First-principles data

formula & symmetry & system & theory & remark & result & experimental value \\
\hline
tetragonal Mg$_{2}$CdZnS$_{4}$ (magnesium cadmium zinc sulfide) & I$\bar{4}$2m & (001) plane strained biaxially by +2.4% & DFT-PBE & - & min. optical phonon freq. at Γ (imag. as negative) 76.50 cm⁻¹; orientationally averaged electronic relative permittivity ε$_{r}$,∞ 4.962; static refractive index n(0) averaged over directions 2.228; extraordinary minus ordinary refractive index -0.059 & - \\
beta-tin-type indium(III) antimonide & - & (001) plane strained biaxially by +1%, remaining dimensions unchanged & DFT (r2SCAN) & - & calculated bandgap 0.0 eV & unstrained InSb (zincblende, F-43m): band gap = 0.17 eV (300 K) \\
CuPF4 & R-3m & - & TPSS & doubtful & hole conductivity effective mass (directional harmonic mean) 2.172 m₀ & - \\
orthorhombic VNbO$_{4}$ (vanadium niobium oxide) & Cmmm & - & DFT-PBEsol & - & length of lattice vector a 6.568 Å; unit-cell edge length b 6.661 Å; c 2.954 Å; volumetric mass density 5.341 g cm⁻³; mean nearest-neighbor separation 1.971 Å; shortest Nb–neighbor distance in the first coordination shell 1.993 Å & - \\
hcp magnesium metal & - & pressurized to 1 GPa & DFT-PBE & doubtful & avg. Fermi velocity v$_{F}$ 9.198 10⁵ m/s & - \\
tetragonal ordered Hf$_{0.5}$Ti$_{0.5}$O$_{2}$ & P4/nbm & initial space group P4/nbm & DFT-PBEsol & - & atomic volume 10 Å3/atom & - \\
trigonal MgZn$_{2}$Se$_{3}$ (magnesium zinc selenide) & P3m1 & pressurized to 2 GPa & DFT-PBE & - & length of lattice vector a 4.062 Å; c 9.992 Å; volumetric mass density 4.559 g cm⁻³; mean nearest-neighbor separation 2.470 Å; mean distance d$_{avg}$ of the 4 nearest atoms from the Se site 2.491 Å & - \\
hexagonal nickel monosilicide & P6$_{3}$/mmc & - & RPBE & - & N(E) within ~0.2 eV of E$_{F}$ 0.451 states/eV per atom; avg. Fermi velocity v$_{F}$ 7.057 10⁵ m/s & - \\
tetragonal silver orthovanadate & I$\bar{4}$2m & - & DFT-PBE & - & atomic volume 16 Å3/atom & Ag3VO4 (C2/c): volume = 14.55 Å³/atom (153 K, diffraction) \\
tetragonal Li$_{5}$AgO$_{2}$S & P4/mmm & -1.5% strain applied along the [100] axis & DFT-PBE & doubtful & conduction-band effective mass 0.79 m₀ & - \\
orthorhombic CoRu$_{3}$Si$_{8}$ (cobalt ruthenium silicide) & Pmmm & - & DFT-PBEsol & - & volumetric mass density 5.795 g cm⁻³; mean nearest-neighbor separation 2.374 Å; length of lattice vector a 3.880 Å; unit-cell edge length b 6.175 Å; c 7.019 Å; mean distance d$_{avg}$ of the 8 nearest atoms from the Ru site 2.453 Å & - \\
tetragonal Sn$_{2}$ZrTiO$_{6}$ (tin zirconium titanium oxide) & P4mm & - & GW (G0W0 from PBE) & - & calculated bandgap 2.2 eV & - \\
hexagonal intermetallic CuIn & P$\bar{6}$m2 & lattice parameters set to AgIn values & DFT-PBE & - & N(E) within ~0.2 eV of E$_{F}$ 0.372 states/eV per atom; avg. Fermi velocity v$_{F}$ 9.848 10⁵ m/s & - \\
monoclinic InGaAlN$_{3}$ (indium gallium aluminum nitride) & Cc & - & DFT-PBEsol & - & conduction-band effective mass 0.18 m₀ & - \\
cubic Ba$_{2}$BiSbO$_{6}$ & - & -2% strain applied along the [111] axis & DFT-PBE & - & length of lattice vector a 8.655 Å; volumetric mass density 7.190 g cm⁻³; mean nearest-neighbor separation 2.242 Å; shortest Sb–neighbor distance in the first coordination shell 2.017 Å; distance from Sb to its farthest first-shell neighbor 2.017 Å; mean transverse strain ε$_{trans}$ 0.655 % & unstrained Ba2BiSbO6 (Fm-3m): a = 8.579 Å (diffraction) \\
NiAs-type PtSb & P63/mmc & +1% biaxial strain in the (0001) plane & DFT (r2SCAN) & - & strain along the (0001) plane normal -0.843 % & - \\